Calculated properties

Cu2MgS4Si (space group Pmn21, no. 31) / r2SCAN+D4 / average high-frequency dielectric constant: 6.020 / n_avg (long-wavelength limit, mean over directions): 2.454
Ag2Bi2KNa2Rb (space group Pm, no. 6) / GGA-PBEsol (remark: doubtful) / average high-frequency dielectric constant: 11.15 / n_avg (long-wavelength limit, mean over directions): 3.339
K2Ba2BiSb (space group P-4m2) / GGA-PBEsol (remark: doubtful) / average high-frequency dielectric constant: 6.549 / n_avg (long-wavelength limit, mean over directions): 2.559
RbNa2H3 (space group Immm) / r2SCAN+D4 / average high-frequency dielectric constant: 2.768 / n_avg (long-wavelength limit, mean over directions): 1.664
MgSnP2O8 (space group C2/m), -1.5% biaxial strain in the (100) plane, other dimensions held / r2SCAN+D3(BJ) / average high-frequency dielectric constant: 2.899 / n_avg (long-wavelength limit, mean over directions): 1.703
SeZn (space group I4/m, no. 87) / N12 / average high-frequency dielectric constant: 5.825 / n_avg (long-wavelength limit, mean over directions): 2.414 [lab value: SeZn (F-43m): electronic permittivity 5.9, refractive index 2.4 (infrared)]
AsCaMg2P (space group Cm, no. 8) / r²SCAN / average high-frequency dielectric constant: 7.332 / n_avg (long-wavelength limit, mean over directions): 2.708
BaCa2I8Sr (space group Immm, no. 71) / r²SCAN / average high-frequency dielectric constant: 3.273 / n_avg (long-wavelength limit, mean over directions): 1.809
Cd3MgS2Se2 (space group R3m, no. 160), at 6 gigapascals / r2SCAN+D3(BJ)-ATM / average high-frequency dielectric constant: 5.432 / n_avg (long-wavelength limit, mean over directions): 2.331
AsCa2Li2P (space group P-6m2, no. 187) / HLE16 / average high-frequency dielectric constant: 7.604 / n_avg (long-wavelength limit, mean over directions): 2.757
Zn2SnGeP4 (space group I-4) / GGA-PBEsol (remark: doubtful) / average high-frequency dielectric constant: 12.40 / n_avg (long-wavelength limit, mean over directions): 3.521
Ag4S5Se3Si2Zn2 (space group P1, no. 1) / r²SCAN / average high-frequency dielectric constant: 6.187 / n_avg (long-wavelength limit, mean over directions): 2.487